DFT results

Ca2Ni in Cmcm
functional: PBEsol
lattice constant a: 4.143 Å
b-axis length: 19.71 Å
length of lattice vector c: 3.973 Å
crystallographic density D_x: 2.842 g/cm³
average nearest-neighbor distance: 2.751 Å
minimum atomic pair distance r_min: 2.319 Å

SnSiGe2 in Pmc21
functional: r2SCAN
lattice constant a: 4.095 Å
b-axis length: 7.117 Å
length of lattice vector c: 6.778 Å
crystallographic density D_x: 4.910 g/cm³
average nearest-neighbor distance: 2.460 Å
smallest separation between two non-hydrogen atoms: 2.395 Å

Ca4NiO6 in R-3c, substitutional Sc on the Ca site (8-fold site), with 6.25% scandium
functional: r2SCAN
lattice constant a: 9.076 Å
length of lattice vector c: 11.02 Å
average of the 8 shortest interatomic distances from the doping site: 2.342 Å
ΔV/V (per-atom volumes): -1.017 %

YScInN3 in P2/m, substitutional C on the N site (next to 3 In, 1 Sc and 2 Y), sublattice concentration 1/12
functional: r2SCAN
lattice constant a: 5.802 Å
b-axis length: 3.352 Å
length of lattice vector c: 8.046 Å
average of the 6 shortest interatomic distances from the doping site: 2.344 Å
ΔV/V (per-atom volumes): 0.970 %

SnPtS4 in P3m1, substitutional Se on the S site (site 2 of 4), sublattice concentration 1/16
functional: rev-vdW-DF2
lattice constant a: 3.632 Å
length of lattice vector c: 11.20 Å
average of the 3 shortest interatomic distances from the doping site: 2.513 Å
ΔV/V (per-atom volumes): 1.134 %

TaVO5 in Pnma
functional: HSE06
lattice constant a: 11.87 Å
b-axis length: 5.535 Å
length of lattice vector c: 6.964 Å
experiment: a = 11.86, b = 5.516, c = 6.928 Å (diffraction, on the paper's own axes)

Na2TlSbI6 in R3
functional: r2SCAN
lattice constant a: 8.051 Å
length of lattice vector c: 22.26 Å

rutile SnO2 in P4_2/mnm, substitutional Cr on the Sn site, sublattice concentration 1/8
functional: r2SCAN
lattice constant a: 4.718 Å
length of lattice vector c: 3.171 Å
average of the 6 shortest interatomic distances from the doping site: 1.949 Å
ΔV/V (per-atom volumes): -2.687 %

NdH3O3 in P63/m
functional: PBEsol
lattice constant a: 6.366 Å
length of lattice vector c: 3.662 Å
experiment: a = 6.42 Å (hexagonal)

Ca2Pd3AuSi4 in P-4m2, substitutional Cd on the Au site, sublattice concentration 1/4
functional: r2SCAN
lattice constant a: 4.238 Å
length of lattice vector c: 9.921 Å
average of the 4 shortest interatomic distances from the doping site: 2.601 Å
ΔV/V (per-atom volumes): 0.554 %

CaF2 in Fm-3m, substitutional Cu on the Ca site, sublattice concentration 1/8
functional: HSE06
lattice constant a: 5.450 Å
average of the 8 shortest interatomic distances from the doping site: 2.298 Å
ΔV/V (per-atom volumes): -1.184 %

Sc4N2Se3 in C2/m, As substituting for N, 1 in 6
functional: r2SCAN
lattice constant a: 12.66 Å
b-axis length: 3.693 Å
length of lattice vector c: 9.522 Å
average of the 4 shortest interatomic distances from the doping site: 2.564 Å
ΔV/V (per-atom volumes): 4.221 %

BeCu2GeTe4 in I-4
functional: r2SCAN
lattice constant a: 5.927 Å
length of lattice vector c: 11.66 Å

SnGe3SeTe3 in Cm, substitutional Al on the Ge site (site 3 of 3), sublattice concentration 1/18
functional: r2SCAN
lattice constant a: 14.10 Å
b-axis length: 4.218 Å
length of lattice vector c: 7.818 Å
average of the 6 shortest interatomic distances from the doping site: 2.853 Å
ΔV/V (per-atom volumes): -0.677 %

B20 RuGe in P213, Li substituting for Ru, 12.5% Li
functional: r2SCAN
lattice constant a: 4.837 Å
average of the 13 shortest interatomic distances from the doping site: 2.747 Å
ΔV/V (per-atom volumes): -1.238 %

MgAl2O4 spinel in Fd-3m, Y substituting for Mg, 1 in 8
functional: PBEsol
lattice constant a: 8.186 Å
average of the 4 shortest interatomic distances from the doping site: 2.081 Å
ΔV/V (per-atom volumes): 2.983 %